Simulation summary

NbIrPb (F-43m), in the unit cell of NbIrSn
functional: HSE12s
calculated lowest direct bandgap: 2.006 eV

Mg3Cd2HgTe6 (P3m1)
functional: PET-MAD-S 1.6 (machine-learned potential)
lowest zone-centre optic mode frequency (negative when imaginary): 18.78 cm-1
directionally averaged lattice thermal conductivity κ_L at 300 K: 2.730 W/(m K)
κ_ph(300 K) perpendicular to the c axis: 3.102 W/(m K)
c-axis κ_lat at 300 K: 1.986 W/(m K)
average lattice thermal conductivity of the isotopically pure crystal at 300 K: 2.786 W/(m K)

LiMgVO4 (Cmcm)
functional: PET-OMAD-S (machine-learned potential)
mean atomic volume: 10.7 A^3/atom
measured: volume 10.80 Å³/atom (293 K, diffraction)

Ti3PbB (Pm-3m)
functional: LAK
mean atomic volume: 16.8 A^3/atom

CaAuAs (I41md)
functional: PET-OMAD-S (machine-learned potential)
remark: without LO-TO splitting
highest optical phonon frequency at Γ: 222 cm-1

indium(II) sulfide (R-3m), +4.5% shear deformation between [11-20] and [0001]
functional: PBEsol+D3
strain energy: 2.086 meV atom⁻¹
shear stress component: 0.591 GPa

CaPtAgGe2 (I-4m2)
functional: HSE
lowest zone-centre optic mode frequency (negative when imaginary): 47.80 cm-1

Li4Zn4AsP3 (Cm)
functional: GGA-PBEsol
remark: doubtful
static k value: 20.7

LaGaSe2 (P21)
functional: HSE
calculated electronic band gap: 1.07 eV

BaZrTe3 (Cmmm)
functional: r²SCAN
remark: without LO-TO splitting
highest optical phonon frequency at Γ: 191 cm-1

In5AlN5As (P3m1)
functional: r²SCAN
mean atomic volume: 16.4 A^3/atom

CaAu2AgZn2 (P-3m1)
functional: GGA-PBEsol
C33: 67.95 GPa
C44: 28.75 GPa
VRH Poisson's ratio: 0.329
isotropic aggregate V_P: 3.370 km s⁻¹
polycrystalline transverse sound velocity: 1.700 km s⁻¹
θ_D from elastic constants: 214.7 K

Nb2MoO8 (P1)
functional: SevenNet-l3i5 (machine-learned potential)
remark: without LO-TO splitting
highest optical phonon frequency at Γ: 870 cm-1

silver fluoborate (Cmcm)
functional: HSE
calculated electronic band gap: 5.33 eV

Pd3Sn (Pmmn)
functional: r²SCAN+SOC
D(E) averaged from about 0.2 eV below to about 0.2 eV above E_F: 0.367 states/eV per atom

Y2Pt2Cu (Immm)
functional: BEEF-vdW
calculated electronic band gap: 0.00 eV

Ti2TaIr (P42/mmc)
functional: HSE
calculated electronic band gap: 0.00 eV

Sc2SbSe (P4/mmm)
functional: r²SCAN
lowest zone-centre optic mode frequency (negative when imaginary): 73.56 cm-1

PtPbF6 (R-3)
functional: N12
hole eff. mass (directional harmonic avg.): 2.187 m0

Ti3NbMoSi3 (P4mm)
functional: SevenNet-l3i5 (machine-learned potential)
bulk modulus: 143 GPa

CoCuPd8 (Cmmm), at 9 gigapascals
functional: GGA-PBEsol
D(E) averaged from about 0.2 eV below to about 0.2 eV above E_F: 1.493 states/eV per atom
degree of spin polarisation around E_F: -36.50 %
largest on-site spin moment: 2.085 μB

ScAu2Sb (I4/mmm)
functional: r²SCAN+SOC
D(E) averaged from about 0.2 eV below to about 0.2 eV above E_F: 0.367 states/eV per atom
⟨v_F⟩: 7.742 10⁵ m/s

Ti2Nb4N3 (Cm)
functional: GGA-PBEsol
θ_D from elastic constants: 598.0 K

L12 PdCu3 (Pm-3m)
functional: HSEsol
lowest zone-centre optic mode frequency (negative when imaginary): 149.9 cm-1